Simulation summary

formula; space group; case; method; remark; result; experiment
V3Rh7; C2/m; (110) surface, 14.5 Å film; DFT-HSE06; -; work function 4.59 eV; -
V2NbHfC4; R3m; -; DFT-PBEsol; -; energy of formation -0.61 eV/atom; -
NiPd5; P4/mmm; (110)-oriented surface, thickness t = 7.7 Å; HISS; doubtful: it includes the strain energy of another functional's geometry; surface energy 1.34 J/m2; -
VOF2; Imm2; two-dimensional (2D) nanosheet, 2-layer; BEEF-vdW; -; net moment 0.25 μB/atom; -
NbBa3NaO6; R-3c; neutral Vac_Nb, 44-atom host supercell; DFT-PBEsol; -; "net spin moment of the cell 5 μB; largest spin moment on one atom 0.606 μB"; -
Pb3O4; P4_2/mbc; Se_O (site 2 of 2), 1 of 16 replaced; rSCAN; doubtful: it includes the strain energy of another functional's geometry; substitution energy 2.25 eV; -
SnAg2Pd9; P4/mmm; neutral Vac_Pd (site 3 of 4), 24-atom host supercell; r2SCAN-L; -; density of states within about 0.4 eV of the Fermi level 0.831 states/eV per atom; -
Sr2B2S5; P1; Ag substituting for Sr (8-fold site), 1 in 8; DFT-r2SCAN; -; substitution energy 5.58 eV; -
ordered Ta0.8125Nb0.1875; Amm2; neutral Vac_Nb (next to 2 Nb and 6 Ta), 32-atom host supercell; MS0; doubtful; density of states within about 0.4 eV of the Fermi level 1.214 states/eV per atom; -
Hf3Te2; I4/mmm; two-dimensional (2D) nanosheet, 2-layer; HSE06+D3(BJ); -; density of states within about 0.2 eV of the Fermi level 0.288 states/eV per atom; -
Y2BiSbO8; Cmmm; (010) surface, 10.8 Å film; SevenNet-0 (machine-learned potential); -; surface energy 0.55 J/m2; -
In8Ag; I4/mmm; -; DFT-HSE06; -; calculated band gap 0.00 eV; -
RhPd3Cr12; Fm-3; -; DFT-r2SCAN; -; "density 8.832 g/cm³; mean distance to the nearest neighbour 2.261 Å; lattice constant a 9.231 Å; mean distance from Rh to its 12 nearest neighbours 2.536 Å; mean distance from Pd to its 12 nearest neighbours 2.596 Å"; -
wolframite-type ScNbO4; P2/c; -; DD-PBE0; -; "calculated widest gap near the Fermi level 5.508 eV; calculated gap between filled and empty levels 5.508 eV"; band gap = 4.8 eV (monoclinic wolframite-type, powder, UV-vis diffuse reflectance)
Pt3Si; C2/m; (110) surface, 4.5 Å film; DFT-r2SCAN; -; surface energy 1.49 J/m2; -
V2WFe4Ga; Pmmm; -; DFT-r2SCAN; doubtful; energy of formation 0.02 eV/atom; -